According to PET-MAD-S 1.6 (machine-learned potential), In4BSb5 (space group R-3m) has an average volume per atom of 25.5 A^3/atom.

At the DD-r²SCANH level, C14H16Cl2N2O6 (space group P-1) (-2.4% biaxial strain in the (100) plane) shows a computed smallest direct gap of 4.119 eV.

At the r2SCAN meta-GGA level, AlSc5B2N8 (space group P3m1) (pressure: 3 GPa) (remark: doubtful: two programs disagree under PBEsol) shows a lattice parameter c of 20.16 Å.

At the GGA-PBEsol level, Mg2RhCuO6 (space group R3) shows an average volume per atom of 9.9 A^3/atom.

According to r2SCAN meta-GGA, thallium hexafluoroantimonate (TlSbF6) (space group R-3) has a bulk modulus B of 22 GPa.

According to optB88-vdW, Sr2SnS3 (space group C2/c) (remark: doubtful) has a harmonic average of the effective mass of holes over crystal directions of 0.569 m₀.

According to rev-vdW-DF2, tellurium trioxide (TeO3) (space group Ama2) (remark: doubtful) has a harmonic average of the effective mass of holes over crystal directions of 2.760 m₀.

According to PET-MAD-S 1.6 (machine-learned potential), Y2P (space group P4/nmm) has a bulk modulus B of 70 GPa.

According to GGA-PBEsol, Zr2VAg (space group P4/mmm) has a N(E) within ~0.2 eV of EF of 1.111 states/eV per atom and a Fermi velocity averaged over the Fermi surface of 2.844 10⁵ m/s.

At the r2SCAN meta-GGA level, BiAlSe (space group Pnma) shows a strong-absorption onset (α = 10 μm⁻¹) of 2.303 eV, an optical reflectance for 589 nm light of 33.55 %, a refractive index at a wavelength of 193 nm of 1.337 and an extinction coefficient at 193 nm of 2.035.

According to HSE06 hybrid DFT, wurtzite-kesterite ZnAg2SiS4 (pressure: 1.5 GPa) has an average volume per atom of 20.6 A^3/atom.

At the SCAN level, manganese(II) sulfate (MnSO4) (space group Cmcm) ((001) plane strained biaxially by -3.6%, remaining dimensions unchanged) shows a highest spin moment of any atom of 4.589 Bohr magnetons. In the lab, MnSO4 (Cmcm) shows an ordered moment of 4.8 μB (for Mn, at 4.2 K, by neutron diffraction, on a polycrystal).

At the r2SCAN meta-GGA level, Al4Co2RhRu (space group I4/mmm) ((001) in-plane biaxial strain of +0.75%) shows an average volume per atom of 12.4 A^3/atom.

According to rSCAN, CsCl-type RuSi (space group Pm-3m) has a N(E) within ~0.2 eV of EF of 0.120 states/eV per atom.

According to r2SCAN meta-GGA, NiK2H4 (space group I4/mmm) has a formation energy of -0.17 eV per atom.

At the r2SCAN meta-GGA level, Al2Ga2NAs3 (space group P-4m2) ((001) in-plane biaxial strain of +1.5%) shows a computed band gap of 0.92 eV.

According to PBE0@PBE, wolframite-type MgWO4 (space group P2/c) (-0.75% uniaxial strain along [100]) has a computed smallest direct gap of 5.900 eV. As measured, unstrained MgWO4 (wolframite, P2/c) has a band gap of 4.06 eV (direct, optical absorption).

At the GGA-PBEsol level, beta-cristobalite silica (space group I-42d) (+2.25% shear deformation between [100] and [001]) shows a conduction-band effective mass of 0.55 m₀. As measured, SiO2 (amorphous) has an electron mass of 0.5 m_e (film, tunnelling effective mass, thermally grown thin oxide, Fowler-Nordheim tunnelling).

At the rev-vdW-DF2 level, orpiment (arsenic(III) sulfide) (space group P21/c) (-3.6% strain applied along the [001] axis) shows a conduction-band effective mass of 0.83 m₀.

According to HSE03, InPt3 (space group I4/mmm) has a N(E) within ~0.2 eV of EF of 0.626 states/eV per atom and a Fermi velocity averaged over the Fermi surface of 4.726 10⁵ m/s.

At the r2SCAN meta-GGA level, silicon ditelluride (SiTe2) (space group I4/mcm) shows a lattice constant a of 6.626 Å, a lattice parameter c of 7.319 Å, a ρ_calc of 5.856 g/cm^3, a mean nearest-neighbor separation of 2.930 Å, a shortest Si–neighbor distance in the first coordination shell of 3.112 Å and a longest Si bond length in the first coordination shell of 3.112 Å. In experiments on SiTe2 (phase not stated), the density is 4.39 g/cm³.

According to PET-MAD-S 1.6 (machine-learned potential), Bi2Ru6Ti4SbAs (space group Cm) ((001) in-plane biaxial strain of -1%) has an average volume per atom of 16.7 A^3/atom.

At the PET-OMat-S (machine-learned potential) level, ZrSc2As3 (space group I4/mmm) shows a Voigt–Reuss–Hill shear modulus of 54.72 GPa, an E_Hill of 138.0 GPa, a C11 of 164.6 GPa, a C12 of 90.03 GPa, a C13 of 33.48 GPa and a C33 of 224.5 GPa.

At the SCAN0 level, In2SiO5 (space group Pnma) shows a computed smallest direct gap of 5.025 eV.

At the PBEsol+D3(BJ) level, Ga3BN2P2 (space group P3m1) shows a N(E) within ~0.2 eV of EF of 0.051 states/eV per atom.

According to GGA-PBEsol, KLaZrSnO6 (space group P-42c) has a computed band gap of 3.10 eV.

According to r2SCAN meta-GGA, Ag3Mn (space group I4/mmm) (remark: not the ground state) has a N(E) within ~0.2 eV of EF of 0.367 states/eV per atom, a near-EF spin polarization of -21.86 % and a highest spin moment of any atom of 4.486 Bohr magnetons.

According to GGA-PBEsol, SrCu2CdSb2 (space group P-3m1) has a N(E) within ~0.2 eV of EF of 0.172 states/eV per atom, a C11 of 122.4 GPa, a C12 of 64.83 GPa, a C13 of 34.73 GPa, a C33 of 77.80 GPa and a C44 of 0.47 GPa.

According to r2SCAN meta-GGA, ruthenium monoboride (RuB) (space group Immm) has an average volume per atom of 10.3 A^3/atom.

At the EAM (force field) level, Al4Cu3Pt (space group P4/mmm) (remark: doubtful: it relaxed to a cell whose proportions differ from the given one's by over 8%) shows a C11 of 62.35 GPa, a C12 of 96.78 GPa, a C13 of 86.68 GPa, a C33 of 178.1 GPa and a C44 of 41.73 GPa.

At the HSE06 hybrid DFT level, CoPtPd2 (space group I-4m2) (on the lattice of CoPtNi2) shows a computed band gap of 0.00 eV.

According to HSE06 hybrid DFT, Pb3SnSe4 (space group R-3m) has a computed smallest direct gap of 0.496 eV.